Calculated properties

compound, symmetry, case, method, remark, result, experimental value
L12 PtPd3, Pm-3m, -2% biaxial strain in the (001) plane, optB86b-vdW, -, DOS near EF (about ±0.2 eV) 1.882 states/eV per atom; total energy per atom referenced to zero strain 7.731 meV/atom; mean biaxial stress (tension positive) -4.282 GPa, -
CaNi₃ZnAl, "P2/m, No. 10", "uniaxial [100] strain of -1.5%, laterally clamped", GGA-PBEsol, without LO-TO splitting, highest optical phonon frequency at Γ 386 cm^-1, -
PdInBi, "P6₃mc, No. 186", -, GGA-PBEsol, -, cell volume per atom 23.8 Å³ per atom, -
Ga₂AlNSb₂, "P3m1, No. 156", -, r²SCAN, -, theoretical energy band gap 0.00 eV, -
rhombohedral LaAlO3, R-3c, "+1.6% uniaxial strain along [0001], other dimensions held", rSCAN, -, theoretical energy band gap 4.34 eV, "unstrained LaAlO3 (R-3c): band gap = 5.6 eV (single crystal, optical measurement)"
BP, P-6m2, -3% uniaxial strain along [1-100], LDA, -, cell volume per atom 15.2 Å³ per atom, unstrained BP (F-43m): volume = 11.77 Å³/atom (diffraction)
Ba3La, Pmm2, on the lattice of Ba3Sr, GGA-PBEsol, doubtful, bulk resistivity at room temperature 140.5 μΩ-cm, -
2H-TaSe₂, -, -, LDA (VWN), -, DOS near EF (about ±0.2 eV) 0.838 states/eV per atom, -
Sc₂Mn₃Sn, "C2/m, No. 12", -, PET-OMat-S (machine-learned potential), -, maximum zone-centre phonon frequency ω_max of the modelled cell 231.8 cm^-1, -
CsKAuSb, "P2₁/m, No. 11", -, GGA-PBEsol, -, cell volume per atom 36.3 Å³ per atom, -
In₃Al₂N₄Sb, "Imm2, No. 44", -, HSE06, -, DOS near EF (about ±0.2 eV) 0.109 states/eV per atom, -
ordered Hg₀.₂₅Cd₀.₇₅S₀.₇₅Se₀.₂₅, "R3m, No. 160", at the lattice parameters of HgZn₃S₃Se, PET-OMAD-S (machine-learned potential), without LO-TO splitting, highest optical phonon frequency at Γ 376 cm^-1, -
CsYIn₂I₄Br₂, "P1, No. 1", -1% axial strain in the [001] direction, PET-OMat-S (machine-learned potential), -, cell volume per atom 48.5 Å³ per atom, -
Y4NO3, Pm-3m, -, SevenNet-0 (machine-learned potential), -, formation energy -2.54 eV/atom, -
Ga3AlPAs3, Amm2, -0.75% biaxial strain in the (001) plane, MS-B86bl, -, cell volume per atom 22.4 Å³ per atom, -
LaBiGa₂O₆, "R3, No. 146", -, HSE06+BSE, -, refractive index at 589 nm including excitonic effects 2.405, -
HgTaPd, "P4/nmm, No. 129", -, GGA-PBEsol, -, lowest ω_opt(Γ) (< 0 if imaginary) 20.95 cm^-1, -
TeSe₂, "C2, No. 5", -, HSE06+D3, -, a 8.010 Å; cell parameter along the b axis 4.374 Å; lattice parameter c 5.208 Å; volumetric mass density 5.198 g cm⁻³; avg. NN distance rNN 2.441 Å; lattice angle β of the conventional cell 91.42 deg, -
hexagonal CdS, -, "uniaxial [1-100] strain of -1.5%, laterally clamped", Stillinger-Weber (force field), -, total energy per atom referenced to zero strain 2.110 meV/atom; applied uniaxial stress (σ > 0 for tension) -1.857 GPa, -
ordered In₀.₅Al₁.₅NAs, "P3m1, No. 156", P = 5 GPa, HISS, -, cell volume per atom 16.5 Å³ per atom, -
SrPbF₆, "R-3, No. 148", -, HSE06, -, theoretical energy band gap 5.04 eV, -
BaLi₄As₂, "R-3m, No. 166", -, HSE06, -, theoretical energy band gap 1.23 eV, -
KSbF₆, "R-3, No. 148", -, optB88-vdW, -, cell volume per atom 14.7 Å³ per atom, -
KAsS₂, "P-3m1, No. 164", -, HSE06, -, bulk modulus K 49 GPa, -